DFT results

We ran r²SCAN+rVV10 on RbCuSe4 [P212121] and found that its formation energy is -0.49 eV per atom.

We ran r²SCAN+rVV10 on terbium monobromide (TbBr) [R-3m, No. 166] and found that its density is 6.55 g/cm³ and its energy above competing phases is 13 meV/atom.

When CoGe3Lu8O20 [P1, No. 1] is calculated with r2SCAN, the density is 7.74 g/cm³, the energy above competing phases is 46 meV/atom and the cohesive energy is 6.40 eV/atom.

When Bi7Cu16O32Ta [C2, No. 5] is calculated with r²SCAN+U, the calculated band gap is 0.43 eV.

We ran r²SCAN+rVV10 on Cd2Ge2As3P [C2] and found that its density is 5.37 g/cm³, its energy above competing phases is 2 meV/atom and its cohesive energy is 3.08 eV/atom.

We ran RPBE on BiPtSb (100) [P213, No. 198] and found that its work function is 4.24 eV.

We ran r2SCAN on La3WSi6O18 [P3] and found that its shear modulus is 36 GPa and its Young's modulus is 94 GPa.

We ran r2SCAN on KMo3Te3 [P63/m, No. 176] and found that its bulk modulus is 30 GPa.

When a (10-10) slab of scandium monotelluride (ScTe) [P63/mmc, No. 194] is calculated with r2SCAN, the work function is 3.49 eV.

When NTaZr (210) [P4/nmm, No. 129] is calculated with PBEsol, the surface energy is 2.48 J/m².

We ran r²SCAN+D4 on Bi2Ge2Te5 [P3m1, No. 156] (without spin polarization) and found that its formation energy is -0.15 eV per atom. In the lab, Bi2Ge2Te5 (P-3m1) shows a formation enthalpy of -210 kJ/mol (powder, 298 K, EMF of concentration cells).

We ran r2SCAN on SSb2Sc3 [Immm, No. 71] and found that its magnetic moment is 0.00 μB per atom.